First-principles data

Compound	Space group	Case	Theory	Remark	Result	experimental value
1T-HfSe<sub>2</sub>	P-3m1, no. 164	-1.5% (0001) biaxial strain	DFT-LDA	-	volume per atom 22.6 Å³/atom	-
L10 NiPt	P4/mmm	-	GGA-PBE	-	electronic DOS in a window of about ±0.2 eV centered on the Fermi energy 1.466 states/eV per atom; average electron speed at the Fermi level 3.294 10⁵ m/s; spin polarization P close to the Fermi level -54.82 %; largest on-site spin moment 0.751 Bohr magnetons	Ni0.5Pt0.5 (alloy, Fm-3m): ordered moment = 0.28 μB (for Ni, magnetic diffuse neutron scattering)
alpha-LiH2N	I-4	at 6 GPa	MACE-MPA-0 (machine-learned potential)	-	volume per atom 7.2 Å³/atom	LiH2N (I-4) at ambient pressure: volume = 8.15 Å³/atom (diffraction)
HfNb<sub>4</sub>C<sub>2</sub>N<sub>3</sub>	R3m, no. 160	-	GGA-PBEsol	-	a-axis length 3.133 Å; c 38.51 Å; ρ<sub>calc</sub> 9.378 g/cm³; nearest-neighbor distance averaged over all atoms 2.200 Å; shortest N–neighbor distance in the first coordination shell 2.181 Å; distance from nitrogen to the furthest atom in its first coordination sphere 2.260 Å	-
α-MoB	-	-	PET-MAD-S 1.6 (machine-learned potential)	-	volume per atom 10.3 Å³/atom	volume = 10.23 Å³/atom (diffraction)
ordered YSc<sub>0.5</sub>Ga<sub>0.5</sub>N<sub>2</sub>	R-3m, no. 166	uniaxial [1-100] strain of -4.5%, laterally clamped	mBJ	doubtful	effective mass of electrons 0.40 m0	-
KY<sub>2</sub>CuS<sub>4</sub>	Cmcm, no. 63	+1% (001) biaxial strain	GGA-PBE	doubtful: the differences between the cells may be largely numerical noise or rounding	hole effective mass (harmonic mean over directions) 0.657 m0	-
defect chalcopyrite ZnIn<sub>2</sub>Se<sub>4</sub>	-	-	HSE06+D3(BJ)	-	calculated bandgap energy 1.92 eV	band gap = 1.82 eV (defect chalcopyrite, 298 K)
ordered PbHf<sub>0.5</sub>Ti<sub>0.5</sub>S<sub>3</sub>	Pmm2, no. 25	-	GGA-PBE	-	formation enthalpy -0.96 eV atom⁻¹	-
NbWTi2O8	Immm, orthorhombic	+3% [100] uniaxial strain	vdW-DF-cx	-	volume per atom 11.1 Å³/atom	-
HfTiVN3	I4mm	-1% biaxial strain in the (001) plane	optB88-vdW	-	electronic DOS in a window of about ±0.2 eV centered on the Fermi energy 0.477 states/eV per atom	-
klockmannite CuSe	-	(0001) biaxial strain, ε<sub>∥</sub> = +3%, ε<sub>⊥</sub> = 0	GGA-PBE	-	nearest-neighbor distance averaged over all atoms 2.442 Å; shortest Se–neighbor distance in the first coordination shell 2.398 Å; distance from selenium to the furthest atom in its first coordination sphere 2.516 Å	-